Calculated properties

| crystal | symmetry | method | mean atomic volume [Å^3/atom] | measured |
|---|---|---|---|---|
| La3MnAlS7 | P63 | r2SCAN | 23.0 | - |
| Ca3Cd2O5 | C2/m | r2SCAN+rVV10 | 13.3 | - |
| O6Sn3W | No. 146 | rev-vdW-DF2 | 17.5 | - |
| Lu3HfV4O12 | P21/m | r2SCAN | 10.9 | - |
| BeGeP2 | I-42d | r2SCAN+rVV10 | 17.4 | - |
| ThNi2 | P6/mmm | r2SCAN | 18.1 | volume = 17.34 Å³/atom (diffraction) |
| FePd2Sc | No. 139 | r2SCAN | 15.8 | - |
| GeLa3Li3Ni2 | No. 189 | r2SCAN | 21.1 | - |